Simulation summary

DFT-PBE run on MgGeO3 ilmenite finished: enthalpy of formation = -2.10 eV/atom; vs expt.: MgGeO3 (phase not stated): formation enthalpy -1208.3 kJ/mol, or -2.5046 eV/atom (298 K)
DFT-r2SCAN run on KLuS2 [R-3m] finished: enthalpy of formation = -2.14 eV/atom
DFT-PBE run on urea (CH4ON2) [P-42_1m] finished: enthalpy of formation = -0.52 eV/atom; vs expt.: formation enthalpy -333.4 kJ/mol, or -0.4319 eV/atom (298.15 K, oxygen-bomb combustion calorimetry)
HSEsol run on Ruddlesden-Popper Cs2CdCl4 finished: enthalpy of formation = -1.81 eV/atom; vs expt.: formation enthalpy -1326 kJ/mol (powder, 298.1 K, solution calorimetry)
DFT-PBE run on TaNbAs [Pnma] finished: enthalpy of formation = -0.41 eV/atom
r²SCAN+rVV10 run on Tl2HfCl6 [P2_1/c] finished: enthalpy of formation = -1.84 eV/atom
DFT-PBE run on CsTeF7 [Cmcm] finished: enthalpy of formation = -2.17 eV/atom
DFT-r2SCAN run on alpha-CsReO4 finished: enthalpy of formation = -2.04 eV/atom; vs expt.: CsReO4 (Pnma): formation enthalpy -1076 kJ/mol (298 K)
r²SCAN+rVV10 run on CoFeMoO6 [P-42_1m] finished: enthalpy of formation = -1.75 eV/atom
r²SCAN+D4 run on changchengite (BiIrS) finished: enthalpy of formation = -0.37 eV/atom
DFT-r2SCAN run on Y4MgO4Se3 [R-3m] finished: enthalpy of formation = -3.10 eV/atom
DFT-PBE run on Mg3Mn5O12 [P1] finished: enthalpy of formation = -2.01 eV/atom
DFT-r2SCAN run on ScAg2Ga [Fm-3m] finished: enthalpy of formation = -0.29 eV/atom
DFT-PBE run on Hf2Ru3RhSi2 [Pn-3m] finished: enthalpy of formation = -0.74 eV/atom
DFT-r2SCAN run on BiCdO2I [I4mm] finished: enthalpy of formation = -1.12 eV/atom
DFT-r2SCAN run on AgB5S8 [Imm2] finished: enthalpy of formation = -0.30 eV/atom
DFT-r2SCAN run on Mg2P2O7·2H2O [P1] finished: enthalpy of formation = -2.13 eV/atom
r²SCAN+rVV10 run on LiNiI3 [P6322] finished: enthalpy of formation = -0.68 eV/atom
HSEsol run on RbLiAl2Se4 [Ima2] finished: enthalpy of formation = -1.24 eV/atom
DFT-r2SCAN run on Os2HfIn [Fm-3m] finished: enthalpy of formation = -0.17 eV/atom
DFT-r2SCAN run on Cd2AsCl2 [P21/c] finished: enthalpy of formation = -0.90 eV/atom
r²SCAN+rVV10 run on Ta2CSb2 [P-3m1], spin-restricted finished: enthalpy of formation = -0.35 eV/atom
DFT-r2SCAN run on Ti3NbHg2C2 [P3m1] finished: enthalpy of formation = -0.62 eV/atom
DFT-r2SCAN run on Ca2Fe3NiAs4 [Ibam] finished: enthalpy of formation = -0.61 eV/atom
DFT-PBE run on EuMoO3 [Pm-3m] finished: enthalpy of formation = -2.34 eV/atom
DFT-r2SCAN run on TiSiO4 [F-43m] finished: enthalpy of formation = -3.09 eV/atom
DFT-r2SCAN run on UReOs [Cmcm], spin-restricted finished: enthalpy of formation = -0.04 eV/atom
DFT-PBE run on LiAlO2 [P6_3mc] finished: enthalpy of formation = -2.68 eV/atom; vs expt.: LiAlO2 (phase not stated): formation enthalpy -1189.6 kJ/mol (298 K)
r²SCAN+U+rVV10 run on BeMnWBr7 [C222_1] finished: enthalpy of formation = -0.92 eV/atom
r²SCAN+U run on SrFe2O4 [P6_322] finished: enthalpy of formation = -2.08 eV/atom
DFT-r2SCAN run on Li2B4O7 [C2] finished: enthalpy of formation = -2.52 eV/atom; vs expt.: Li2B4O7 (I41cd): formation enthalpy -804 kcal/mol (298 K)
r²SCAN+rVV10 run on Rb2CdF4 [I4/mmm] finished: enthalpy of formation = -2.80 eV/atom